DFT results

Compound & Symmetry & System & expt. & Theory & Remark & Result \\
\hline
Ce-Au-Sn compound CeAuSn & P63mc & [0001] axis strained uniaxially by +2% & unstrained CeAuSn (P63mc): volume 24.89 Å³/atom (diffraction) & PET-OMat-S (machine-learned potential) & - & volume per atom 25.8 Å³/atom \\
hafnium zirconium niobium nitride (HfZr4NbN6) & Cm & (001)-plane biaxial strain: +3% & - & DFT (r2SCAN) & - & maximum distance from Nb to its first-shell neighbors 2.331 Å; strain perpendicular to the (001) plane -1.688 % \\
zinc aluminum selenide (ZnAl2Se4) & - & atomically thin sheet & - & DFT-PBEsol & doubtful & WF 3.33 eV \\
Pt-Ni compound PtNi & Pmmn & - & PtNi (P4/mmm): formation enthalpy -19 kJ/mol, or -0.096 eV/atom (298 K, calorimetry) & DFT-PBE & doubtful: it includes the strain energy of another functional's geometry & ΔH_f -0.03 eV per atom \\
TiSiC2 & P63mc & - & - & MACE-MPA-0 (machine-learned potential) & - & ΔH_f -0.15 eV per atom \\
gallium aluminum phosphide (GaAl2P3) & Cm & - & - & HSE06@PBE & - & calculated smallest valence-to-conduction band gap at the same k-point 2.494 eV \\
Mg4CdO5 & I4/m & - & - & DFT (r2SCAN) & - & electron band mass 0.33 m₀ \\
GeSi7C4 & P3m1 & - & - & DFT (r2SCAN) & - & D(E) averaged from about 0.4 eV below to about 0.4 eV above E_F 0.187 states/eV per atom \\
PbSi4C5 & R3m & - & - & PET-OMat-S (machine-learned potential) & - & volume per atom 11.9 Å³/atom \\
titanium platinum silicide (TiPtSi2) & Pmn21 & (001)-plane biaxial strain: +1% & - & DFT-PBE & - & a-axis lattice constant 3.603 Å; unit-cell edge length b 5.574 Å; unit-cell edge length c 6.256 Å; D_calc 7.907 g/cm^3; average nearest-neighbour interatomic distance 2.530 Å; shortest bond length from Si to its first coordination sphere 2.509 Å \\
Fe-Co-Ni compound Fe2Co3Ni3 & Pmmm & [100] axis strained uniaxially by -2.4% & - & PET-OMat-S (machine-learned potential) & - & energy difference ΔE with respect to the unstrained lattice 2.213 meV per atom; σ (uniaxial, tension positive) -2.649 GPa \\
GaInNAs & P3m1 & - & - & optB88-vdW & - & minimum optical phonon frequency ω_min at the Γ point (imaginary modes negative) 24.83 cm^-1 \\
ScInN2 & R-3m & - & - & DFT-PBEsol & - & electron band mass 0.69 m₀ \\
K2ClBr & R-3m & - & - & DFT-PBEsol & doubtful & harmonic mean of the directional hole effective masses 1.621 m₀ \\
Ir-Cu compound IrCu5 & C2/m & at the lattice parameters of NiCu5 & - & DFT-PBEsol & - & calculated bandgap 0.00 eV \\
Tl2O & - & sheet, -1.5% biaxial strain in its plane & - & DFT (r2SCAN) & - & energy difference ΔE with respect to the unstrained lattice 3.135 meV per atom; average in-plane stress (tensile positive) -0.810 N/m \\